Calculated properties

## AsGa2In2P3 [Fmm2]
GW (G0W0 from r2SCAN) results
calculated band-gap energy: 1.50 eV

## D019 MoRh3 [P63/mmc]
PBEsol+DMFT results
largest long-lived d-shell local moment in the paramagnetic state: 0.092 μ_B
maximum equal-time d-shell moment: 1.796 μ_B
quasiparticle mass enhancement: 1.170

## InSc2Te2Y [P4mm], (001) biaxial strain, ε = -0.8%
GGA-PBEsol results
electronic DOS in a window of about ±0.2 eV centered on the Fermi energy: 1.038 states/eV per atom
elastic strain energy: 1.015 meV/atom
average in-plane normal stress (+ tensile, − compressive): -0.617 GPa

## ordered In0.25Al0.75As [Pm], keeping the InAl3P4 lattice
GGA-PBEsol results
average nearest-neighbor distance ⟨d_NN⟩: 2.385 Å
mean As-site bond distance (CN = 4): 2.413 Å

## In3AlN3Sb [Cm]
HSE results
remark: doubtful
calculated direct gap E_g,dir: 0.433 eV

## MgMoN2 [P63/mmc], -3% biaxial strain in the (10-10) plane
GGA-PBEsol results
calculated direct gap E_g,dir: 1.371 eV

## HfIn2Sn [I-4m2]
GGA-PBEsol results
c13: 56.68 GPa
c33: 141.0 GPa
c44: 30.38 GPa
ν (Hill average): 0.321
longitudinal sound velocity v_l (polycrystalline): 3.623 km/s
transverse elastic wave velocity in the polycrystal: 1.862 km/s

## CeLiGe [P63/mmc]
GAM results
remark: doubtful
lowest zone-centre optic mode frequency (negative when imaginary): 65.89 cm-1

## AgHgNaSiTe4 [I-4]
DFT-LDA results
average electron effective mass: 0.08 m₀

## rhombohedral GaLaO3 [R-3c], under an applied pressure of 15 GPa
GGA-PBEsol results
remark: without LO-TO splitting
highest optical phonon frequency at Γ: 789 cm-1

## As3Au4PSr4 [Imm2]
r²SCAN results
remark: without LO-TO splitting
highest optical phonon frequency at Γ: 307 cm-1

## Mn3Pd [Pm-3m]
rMS-RPBEl results
remark: doubtful
V/N: 11.9 Å3/atom

## Ge5Si [P3m1]
GFN1-xTB (tight binding) results
V/N: 23.9 Å3/atom

## Mg4Sc4CoNi [Cmmm]
r²SCAN results
electronic DOS in a window of about ±0.4 eV centered on the Fermi energy: 0.564 states/eV per atom
spin polarization near the Fermi level: -5.08 %
highest phonon frequency at q = 0 for the cell used in the calculation: 267.4 cm-1
highest spin moment of any atom: 1.494 μ_B
mixing energy relative to Mg2Sc2Co and Mg2Sc2Ni in the I4/mmm structure: 11.59 meV/atom

## Al2Se5 [I4/m], +2% [100] uniaxial strain
GW (G0W0 from HSE06) results
calculated band-gap energy: 2.75 eV

## wurtz-stannite Ag2CdS4Si, (010) biaxial strain, ε = +1.6%
HSE results
calculated band-gap energy: 2.16 eV
measured: unstrained Ag2CdS4Si (Pmn21): band gap 2.56 eV (powder, diffuse reflectance)

## AgBiSn [F-43m]
OFR2 results
calculated band-gap energy: 0.00 eV

## NiAs-type AsTi
HSE results
electronic DOS in a window of about ±0.2 eV centered on the Fermi energy: 0.597 states/eV per atom
Fermi velocity averaged over the Fermi surface: 3.148 10⁵ m/s

## ω-Ta [P6/mmm]
HSE results
V/N: 18.5 Å3/atom
measured: Ta (P-421m): volume 18.41 Å³/atom (diffraction)

## K2HfH6 [P-62m]
GGA-PBEsol results
calculated direct gap E_g,dir: 3.991 eV

## rock-salt GaTe [Fm-3m], -3% uniaxial strain along [111], other dimensions held
HISS+SOC results
calculated band-gap energy: 0.00 eV
measured: unstrained GaTe (monoclinic, C2/m): band gap 1.7 eV

## Cs2LiIrCl6 [Fm-3m]
SG4 results
V/N: 25.3 Å3/atom

## Ga2MgS3Se [P1]
r2SCANh results
calculated band-gap energy: 3.70 eV

## Cl4Pb [C2/c], under an applied pressure of 1.5 GPa
r2SCAN+D3(BJ) results
a-axis lattice constant: 11.65 Å
lattice constant b: 5.121 Å
cell length c: 10.08 Å
density: 4.287 g cm⁻³
average nearest-neighbor distance ⟨d_NN⟩: 2.395 Å
min. Cl–1NN distance: 2.395 Å